| compound | space group | case | functional | result | measured |
|---|---|---|---|---|---|
| Ir-Rh-Al-Ga compound Ir2Rh4Al3Ga3 | Pmmm, #47 | - | TASK | density of states within about 0.4 eV of the Fermi level 0.319 states/eV per atom | - |
| potassium copper oxide K7CuO4 | Imm2, #44 | at the lattice parameters of K7NaO4 | DFT-LDA | density of states within about 0.4 eV of the Fermi level 0.415 states/eV per atom | - |
| Ga-Mn-Ir compound GaMnIr2 | P4/mmm, #123 | uud state | DFT-LDA | density of states within about 0.4 eV of the Fermi level 0.532 states/eV per atom; spin polarisation near the Fermi level 18.94 %; largest spin moment on one atom 3.316 μB; energy relative to the parallel start 24.95 meV per Mn atom | - |
| TaZr2Ru4Ge2Si2 | Immm, #71 | - | GGA-PBEsol | density of states within about 0.4 eV of the Fermi level 0.565 states/eV per atom; shear modulus (Hill average) 89.03 GPa; Young's modulus (Hill average) 233.7 GPa; Poisson's ratio (Hill average) 0.312; longitudinal speed of sound in a polycrystal 5.868 km/s; transverse speed of sound in a polycrystal 3.064 km/s | - |
| HfMo6P4 | P-6m2 | at 6 GPa | r²SCAN+SOC | density of states within about 0.4 eV of the Fermi level 0.606 states/eV per atom | - |
| HfScIr2 | P42/mmc | - | HSE | density of states within about 0.4 eV of the Fermi level 0.565 states/eV per atom | - |
| Ca3Ni7SiGe | R3m, #160 | - | HISS | density of states within about 0.4 eV of the Fermi level 0.334 states/eV per atom | - |
| Cu-In-Sn compound Cu8In3Sn | R3m, #160 | - | HSE | density of states within about 0.4 eV of the Fermi level 0.188 states/eV per atom | - |
| Ba2CaCu2Tl2O8 | I4/mmm | +2.4% uniaxial strain along [100] | r²SCAN | density of states within about 0.4 eV of the Fermi level 0.139 states/eV per atom; energy relative to the unstrained cell 2.925 meV/atom; uniaxial stress, positive in tension 2.892 GPa | - |
| Ti3Al3CN5 | P3m1, #156 | - | OFR2 | density of states within about 0.4 eV of the Fermi level 0.195 states/eV per atom | - |
| Sr2Cr3As2O2 | I4/mmm, #139 | AFM stacking of FM (100) layers | r²SCAN | density of states within about 0.4 eV of the Fermi level 0.353 states/eV per atom; largest spin moment on one atom 3.253 μB | Sr2Cr3As2O2 (I4/mmm): ordered moment = 2.68 μB (for Cr, neutron powder diffraction) |
| Ag-Cu-Al compound Ag2CuAl9 | C2/m, #12 | - | GGA-PBEsol | density of states within about 0.4 eV of the Fermi level 0.316 states/eV per atom | - |